First-principles data

β-TeO2 (Pbca)
functional: HSE06+D3
theoretical band gap: 3.34 eV
experiment: optical gap = 3.7 eV (optical absorption)

TlBiS2 (R-3m), temperature: 600, bands: hse06, carriers: electrons, doping: 19
functional: AMSET without the carriers' screening of phonons (r²SCAN's bands fitted to HSE06's, with spin-orbit coupling)
S (AMSET, n_e = 10¹⁹ cm⁻³, T = 600 K): -187 uV/K
maximum n-type power factor at 600 K (AMSET): 10.0 μW/(cm K²)
maximum n-type power factor along the best axis at 600 K (AMSET): 10.5 μW/(cm K²)
best-to-worst-axis S²σ ratio at 600 K from AMSET, at the electron concentration that maximizes the best-axis S²σ: 1.0
maximum figure of merit zT under electron doping at 600 K using an assumed lattice thermal conductivity: 0.28

RhPS (P213)
functional: r²SCAN+rVV10
bulk elastic modulus: 179 GPa

ZnO (F-43m, cubic), temperature: 300, grain: 20
functional: Boltzmann equation in PET-MAD, on a structure that the potential relaxed and DFT didn't
orientationally averaged κ_ph at T = 300 K from the BTE with MLIP force constants: 65.47 W/(m K)
largest eigenvalue of the κ_l tensor at 300 K (MLIP + BTE): 65.47 W/(m K)
min. principal κ_L (300 K, BTE, MLIP): 65.47 W/(m K)
lattice thermal conductivity anisotropy ratio κ_max/κ_min at 300 K (BTE, machine-learned potential): 1.00
average lattice thermal conductivity without isotope scattering at 300 K from the Boltzmann transport equation with a machine-learned interatomic potential: 73.80 W/(m K)
phonon ⟨Γ/ω⟩ at 300 K (MLIP, BTE): 0.63 %
experiment: ZnO (P63mc): thermal conductivity = 60 W/(m K) (ceramic, 298 K, 0.5% porosity)

PbSnW2O8 (P21, monoclinic)
functional: r²SCAN+rVV10
magnetic moment: 0.00 Bohr magnetons per atom

Pt5Si3 (Fmmm)
functional: DFT-r2SCAN
magnetic moment: 0.00 Bohr magnetons per atom

ScPt2Zn (I4/mmm, tetragonal)
functional: DFT-r2SCAN
V/N: 15.6 Å³/atom

χ-WCo3
functional: r²SCAN, quasi-harmonic to first order
r²SCAN orientation-averaged coefficient of linear thermal expansion at 300 K: 8.7 ppm/°C
r2SCAN average linear TEC in the range 300–1000 K: 9.3 ppm/°C
average Grüneisen parameter at 300 K (r2SCAN): 1.90
isochoric temperature derivative of pressure at 300 K from r2SCAN: 6.36 MPa/K